[HSE06@PBE] rhombohedral ordered Si₀.₅Ge₀.₅ [R-3m, #166], oxygen at the germanium position (O_Ge), substitution level 1/14: calculated width of the largest electronic gap close to EF = 0.666 eV, calculated highest occupied to lowest unoccupied eigenvalue gap = 0.666 eV [experimental value: Si0.5Ge0.5 (alloy, amorphous): optical gap = 1.43 eV (film, hydrogenated a-Si,Ge:H, about 50 at.% Ge, magnetron sputtered, Tauc plot)]
[DFT (LDA)] Ga2BP3 [Cc], neutral B interstitial, 36-atom cell: calculated width of the largest electronic gap close to EF = 0.659 eV, calculated highest occupied to lowest unoccupied eigenvalue gap = 0.000 eV
[hybrid DFT (HSE06)] triclinic platinous iodide [P-1, #2]: calculated width of the largest electronic gap close to EF = 2.065 eV, calculated highest occupied to lowest unoccupied eigenvalue gap = 2.065 eV
[vdW-DF-cx] Sc3InN4 [I4/mmm], neutral N vacancy (next to 1 In and 5 Sc), 40-atom cell: calculated width of the largest electronic gap close to EF = 0.477 eV, calculated highest occupied to lowest unoccupied eigenvalue gap = 0.000 eV
[HSE06+D3(BJ)] rhombohedral B₂AsSb [R3m, #160]: calculated width of the largest electronic gap close to EF = 1.365 eV, calculated highest occupied to lowest unoccupied eigenvalue gap = 1.365 eV
[HSEsol] stishovite (silicon(IV) oxide) [P4₂/mnm, #136], nitrogen at the oxygen position (N_O), biaxial ε∥ = +1% on (001), 12.5% N: calculated width of the largest electronic gap close to EF = 3.517 eV, calculated highest occupied to lowest unoccupied eigenvalue gap = 1.998 eV, net magnetic moment of the simulation cell (spin only) = 1 Bohr magnetons, largest local magnetic moment (spin contribution) = 0.609 Bohr magnetons [experimental value: undoped SiO2 (P42/mnm): optical gap = 8.75 eV (single crystal, 290 K, optical absorption threshold)]
[PBE0@PBE] monoclinic ZnCd₂SSe₂ [Cm, #8], neutral interstitial sulfur (Sᵢ), periodic cell with 30 atoms: calculated width of the largest electronic gap close to EF = 2.265 eV, calculated highest occupied to lowest unoccupied eigenvalue gap = 2.265 eV
[DFT (LDA)] MoWS3Se [P3m1]: calculated width of the largest electronic gap close to EF = 0.648 eV, calculated highest occupied to lowest unoccupied eigenvalue gap = 0.648 eV
[optB88-vdW] MgZnO2 [P3m1], neutral Zn vacancy, 36-atom cell: calculated width of the largest electronic gap close to EF = 2.124 eV, calculated highest occupied to lowest unoccupied eigenvalue gap = 0.000 eV [experimental value: MgZnO2 (alloy, P63mc): band gap = 4.5 eV (film)]
[DFT (PBE)] trechmannite (AgAsS₂), neutral sulfur-on-arsenic antisite (S_As), periodic cell with 24 atoms: calculated width of the largest electronic gap close to EF = 0.369 eV, calculated highest occupied to lowest unoccupied eigenvalue gap = 0.000 eV [experimental value: undoped AgAsS2 (phase not stated): band gap = 1.95 eV]
[PBE+D3] vacancy-ordered double perovskite cesium hexachlorotellurate(IV) [Fm-3m, #225], potassium at the cesium position (K_Cs), substitution level 1/8: calculated width of the largest electronic gap close to EF = 2.632 eV, calculated highest occupied to lowest unoccupied eigenvalue gap = 2.632 eV [experimental value: undoped Cs2TeCl6 (Fm-3m): optical gap = 3.15 eV (powder, 300 K, UV-vis absorption)]
[PBEsol+U] tetragonal dicopper oxide [P4₂/nnm, #134], fluorine at the oxygen position (F_O), doped at 1 in 8, biaxially strained by +0.8% in the (001) plane: calculated width of the largest electronic gap close to EF = 0.340 eV, calculated highest occupied to lowest unoccupied eigenvalue gap = 0.000 eV [experimental value: undoped Cu2O (cuprite, Pn-3m): band gap = 2.17 eV]